First-principles data

Calculations on HfOS in P2₁3 with G₀W₀@r²SCAN yield a quasi-particle gap from single-shot GW of 4.35 eV.
With r²SCAN, we obtain for La₂LiSbO₆ in P2₁/c a formation energy of -2.87 eV/atom.
With r²SCAN, we obtain for Mo₃Nd₂O₁₂ in Pbcn a K_0 of 31 GPa.
With r²SCAN+rVV10, we obtain for BaTe₂O₆(110) surface in Cmcm an electron affinity χ from a semilocal functional of 3.47 eV and an ionization potential (semilocal DFT) of 6.06 eV.
Calculations on NiHg₂K₂Br₈ in C2/m with r²SCAN+rVV10 yield a theoretical band gap of 0.82 eV.
With r²SCAN, we obtain for the (0001) surface of Rh3BSb in P63/m a WF of 4.68 eV.
With r²SCAN, we obtain for La₃AsN₂ in Pmmn a V/N of 23.3 Å^3/atom.
With HSE06, we obtain for LiSmW2O8 in P-1 (remark: 4f levels left out) a theoretical smallest valence-to-conduction band separation at the same k-point of 5.08 eV.
With r²SCAN+rVV10, we obtain for δ-SnCsI₃(010) surface a γ_surf of 0.22 J/m^2.
Calculations on CuCoSb₂(022̄1) surface in P3̄m1 with r²SCAN yield a γ_surf of 0.92 J/m^2.
Calculations on the (0001) surface of Hf2CBi in P63/mmc with the study of a molecule's splitting in DFT (r²SCAN, on a path from the gas that only a learned potential relaxed) (remark: on the Hf side of (0001)) yield a r2SCAN activation energy for H₂O dissociation from the gas phase of 0.00 eV.
Calculations on Mg3Hg2Se5 in C2 with the study of doping limits (r²SCAN+rVV10, against HSE06's band edges) yield a Fermi-level limit for hole doping, measured upward from the top of the valence band of 0.32 eV and an n-type doping limit below the conduction band minimum of -0.13 eV.
With r²SCAN+rVV10, we obtain for Sr₃Si₂As₄ in C2/c a theoretical band gap of 1.17 eV.
Calculations on palmierite-type Ba₃P₂O₈ with r²SCAN yield a density ρ of 5.22 g/cm3, an energy above the convex hull of competing phases of -144 meV/atom and a crystal binding energy relative to isolated atoms of 5.89 eV/atom. In experiments on it, the density is 5.25 g/cm³.
Calculations on α-TiY₂O₅ (start: r²SCAN) with GW (G₀W₀@r²SCAN) yield a theoretical band gap of 5.78 eV.
With HSE06, we obtain for SmVO4 in I41/amd (remark: 4f levels left out) a theoretical smallest valence-to-conduction band separation at the same k-point of 4.51 eV.
With HSE06, we obtain for Ta₄Ag₂O₁₁ in R3̄c a theoretical band gap of 4.15 eV. Measurements on it find a band gap of 3.9 eV (powder).
With r²SCAN, we obtain for Mo₄Ta₃Ti₂(101) surface in I4/mmm a WF of 3.78 eV.
With r²SCAN, we obtain for Li2IrSi3 in P63/mmc a net magnetization of 0.00 Bohr magnetons per atom.
With r²SCAN, we obtain for TmPtGa5 in P4/mmm a K_0 of 97 GPa.
Calculations on Sn₃Pd₇Mn₂ in I4/mmm with r²SCAN yield a V/N of 16.3 Å^3/atom.
With r²SCAN, we obtain for SnNi₆Si(113) surface in P4/mmm a WF of 4.67 eV.
With r²SCAN+rVV10, we obtain for the (201) surface of YSc3P4 in Cmmm a WF of 4.26 eV.
Calculations on SrTlAsO₄ in P2₁2₁2₁ with DD-r²SCANH with spin-orbit coupling yield a theoretical band gap of 5.66 eV.